Computed values

Compound	Space group	Case	Theory	Remark	Result	expt.
TlAsF6	R-3	-	SevenNet-l3i5 (machine-learned potential)	-	average volume per atom 19 Å³/atom	-
SrGaAl2Si	P-3m1	-	PET-MAD-S 1.6 (machine-learned potential)	-	GH 22.61 GPa; isotropic Young's modulus in the Voigt–Reuss–Hill (VRH) scheme 59.57 GPa; elastic constant C11 98.84 GPa; elastic constant C12 35.87 GPa; elastic constant C13 31.72 GPa; elastic constant C33 92.88 GPa	-
Mn3WP2As2	Pm	-	DFT (LDA)	-	electronic DOS in a window of about ±0.2 eV centered on the Fermi energy 0.705 states/eV per atom; spin polarization P close to the Fermi level -7.74 %; maximum local spin moment 1.755 Bohr magnetons	-
Sc3TiAl2O9	P4/mmm	-	DFT (r2SCAN)	doubtful	electronic DOS in a window of about ±0.4 eV centered on the Fermi energy 0.216 states/eV per atom	-
AlN	F-43m	-	GW (G₀W₀@PBE)	-	calculated band gap 4.7 eV	band gap 5.4 eV (zincblende, 0 K)
ordered Sc0.6In0.4N	I4/mmm	uniaxial strain ε = +0.75% along [001]	DFT-PBE	-	average volume per atom 12 Å³/atom	-
KScSiO4	P63	-	SCAN	-	formation energy -3.2 eV per atom	-
Co3PdSi4	R3	P = 4 GPa	DFT-PBE	-	electronic DOS in a window of about ±0.2 eV centered on the Fermi energy 0.438 states/eV per atom	-
Co3Au3Sn2	Amm2	-1% uniaxial strain along [100]	DFT-PBEsol	-	electronic DOS in a window of about ±0.2 eV centered on the Fermi energy 1.164 states/eV per atom; spin polarization P close to the Fermi level -64.16 %; maximum local spin moment 1.560 Bohr magnetons	-
sphalerite ZnSe	-	-2% biaxial strain parallel to (001)	PET-OMat-S+D3(BJ) (machine-learned potential)	-	E_strain 4.412 meV atom⁻¹; average in-plane normal stress (+ tensile, − compressive) -1.591 GPa	-
MgCoO2	P4/mmm	-	DFT (LDA)	-	magnetic moment per atom 0.4 μB per atom	-
Mg2Ni	Fm-3m	-	vdW-DF-C09	-	electronic DOS in a window of about ±0.2 eV centered on the Fermi energy 0.400 states/eV per atom; avg. Fermi velocity vF 7.636 10⁵ m/s	-
Ti3Co3Ge2Si	P-62m	-	PET-OMat-S (machine-learned potential)	-	lowest zone-centre optic mode frequency (negative when imaginary) 41.30 cm^-1	-
ordered Ge0.75Si0.25O2	Immm	-	DFT-PBE	-	directionally averaged hole effective mass (harmonic mean) 1.339 m_e	-
Pb2ZrHfO6	R3m	+1.6% uniaxial strain along [0001]	PET-OMAD-S (machine-learned potential)	-	E_strain 1.657 meV atom⁻¹; uniaxial tensile stress (negative in compression) 2.320 GPa	-
wurtzite InAs	-	-	hybrid DFT (HSE06)	-	calculated smallest direct gap 0.498 eV	InAs (wurtzite, P63mc): band gap 0.44 eV (nanostructure, 300 K, polarized photocurrent spectroscopy)
Cd3ZnTe2Se2	Cmm2	[010] axis strained by +1.5%, remaining dimensions unchanged	B3LYP	-	calculated band gap 1.8 eV	-
Mo2Nb4C3N3	P3m1	-	DFT-PBE	-	average volume per atom 11 Å³/atom	-
ε-TiH2	I4/mmm	-	DFT-PBE	without LO-TO splitting	highest Γ-point phonon frequency 1351 cm^-1	-
ordered LiBr0.5Cl0.5	Imma	-	PET-MAD-S 1.6+D3(BJ) (machine-learned potential)	-	ΔE vs. P4/mmm order -3.448 meV atom⁻¹	-
BeZn5S5Te	P3m1	-	DFT-PBE	-	formation energy -0.7 eV per atom	-
TiSiO4	Pmma	+1.5% biaxial strain parallel to (001)	vdW-DF-cx	doubtful	directionally averaged hole effective mass (harmonic mean) 1.311 m_e	-
KLuTi2O6	Amm2	-	hybrid DFT (HSE06)	-	calculated band gap 4.0 eV	-
TiVO4	Imm2	-	DFT-PBE	-	electronic DOS in a window of about ±0.2 eV centered on the Fermi energy 0.465 states/eV per atom; maximum local spin moment 0.977 Bohr magnetons; structural energy difference relative to the P2 form 0.54 meV atom⁻¹	-
cubic Laves phase HfNi2	-	-	DFT-PBEsol	-	average volume per atom 13 Å³/atom	volume 13.72 Å³/atom (diffraction)
Fe3PtPdNi	Pmm2	-	EAM (force field)	-	lowest zone-centre optic mode frequency (negative when imaginary) 58.23 cm^-1	-
PdAu2Bi	P3m1	P = 8 GPa	DFT-PBE	doubtful	avg. Fermi velocity vF 8.029 10⁵ m/s	-
SiS2-type BeCl2	-	uniaxial strain ε = +4.5% along [001]	r2SCAN+D3(BJ)	-	length of lattice vector a 5.178 angstrom; unit-cell edge length b 9.490 angstrom; unit cell dimension c 5.435 angstrom; theoretical density 1.987 g/cm^3; ⟨dNN⟩ 2.044 angstrom; distance from beryllium to the closest atom in its first coordination shell 2.044 angstrom	BeCl2 (Ibam): a = 5.285, b = 9.807, c = 5.227 Å (diffraction, on the paper's own axes); unstrained BeCl2 (orthorhombic, Ibam): density 1.899 g/cm³ (298 K)
Hf2CAs	R-3m	-	DFT (LDA)	-	average volume per atom 15 Å³/atom	-
AgLiCl2	R-3m	uniaxial strain ε = +1% along [0001]	HSE06@PBE	-	calculated smallest direct gap 4.567 eV	-
CrNiFe4O8	Imm2	-	PBE+U	-	length of lattice vector a 6.150 angstrom; unit-cell edge length b 6.216 angstrom; unit cell dimension c 8.195 angstrom	-
Sr4ScNbO8	C2/m	-	DFT-PBE	-	length of lattice vector a 13.40 angstrom; unit-cell edge length b 4.047 angstrom; unit cell dimension c 8.118 angstrom; theoretical density 4.879 g/cm^3; ⟨dNN⟩ 2.147 angstrom; conventional-cell β 107.7 °	-